Calculated properties

A neutral Cu interstitial in Sb2Te3 (R-3m) (35-atom cell, Sb-rich) was studied in r2SCAN+D3(BJ) (remark: doubtful: it includes the strain energy of another functional's geometry), where its formation enthalpy equals 1.17 eV.

Within PBE, a (111) slab of NiSi₂ (about 9 Å thick, with Cu for the outermost Si) is found to have a calculated energy gap of 0.00 eV.

The (010) face of Ge₂N₂O (#36) (5.8 Å film) was studied in PBEsol, where its mean nearest-neighbour (NN) spacing equals 1.776 Å, its film thickness t from the outermost nuclear positions equals 4.338 Å and its separation of the closest pair of atoms equals 1.744 Å.

Within r2SCAN, the (10-10) face of w-BN (6.6 Å film) is found to have an ionization potential of 5.89 eV.

TiSiGe (#12) was studied in PBEsol, where its lattice parameter along the a axis equals 13.74 Å, its b-axis length equals 3.577 Å, its c-axis lattice parameter equals 7.231 Å, its ρ equals 5.555 g/cc, its mean nearest-neighbour (NN) spacing equals 2.510 Å and its β (conventional cell) equals 90.03 °.

Within LDA, the neutral Nb vacancy in NbTaC₂ (#187) (32-atom cell) (remark: doubtful) is found to have an electronic density of states near the Fermi level (within about 0.4 eV) of 0.358 states/eV per atom.

Within PW91, NbTaSrBa₃O₉ (#156) is found to have an effective mass of electrons of 0.98 m_e.

Within RPBE, the (111) surface of vacancy-ordered double perovskite Cs2SnBr6 (Fm-3m) (6.2 Å film) is found to have an ionization potential of 6.08 eV.

FeNbO4 (F222) was studied in HSE06, where its calculated largest energy gap near the Fermi level equals 2.772 eV, its calculated energy gap between occupied and unoccupied states equals 2.772 eV and its highest spin moment of any atom equals 4.005 Bohr magnetons. In the lab, FeNbO4 (alloy, Pbcn) shows a band gap of 2.08 eV (photoelectrochemical spectral response).

Within PBEsol, the (110) face of tiemannite (HgSe) (13.0 Å film) is found to have an EA of 5.02 eV.

Within PBE, HfO2 (P42/nmc) is found to have a volume per atom of 11.3 Å³/atom. When HfO2 (P21/c) is measured, the volume is 11.53 Å³/atom (diffraction).

Al₂ScYO₆ (#155) was studied in HSE06 (remark: doubtful: it includes the strain energy of another functional's geometry), where its mixing enthalpy with respect to R-3c YAlO₃ and R-3c ScAlO₃ equals 13.85 meV/atom.

The (100) surface of Ti2Mo2CN3 (Imm2) (4.3 Å film) was studied in r2SCAN, where its electronic density of states near the Fermi level (within about 0.2 eV) equals 0.593 states/eV per atom.

Zn₂SeTe (#156) was studied in PBE, where its B_0 equals 48 GPa.

Within PBEsol, a Si-for-Ge substitution in SnGe (#12) (under +4.5% of biaxial strain in the (010) plane, 5.56% Si) is found to have a lattice parameter along the a axis of 6.405 Å, a b-axis length of 5.135 Å, a c-axis lattice parameter of 6.282 Å, a ⟨d_NN⟩ (dopant site, 8-fold coordination) of 2.911 Å and a per-atom volume change ΔV/V_0 of -0.785 %.

Within PBEsol, a Bi-for-Hf substitution (4-fold site) in Hf₃N₄ (#141) (1 in 12) is found to have a lattice parameter along the a axis of 6.400 Å, a c-axis lattice parameter of 9.026 Å, a ⟨d_NN⟩ (dopant site, 4-fold coordination) of 2.201 Å and a per-atom volume change ΔV/V_0 of 1.958 %.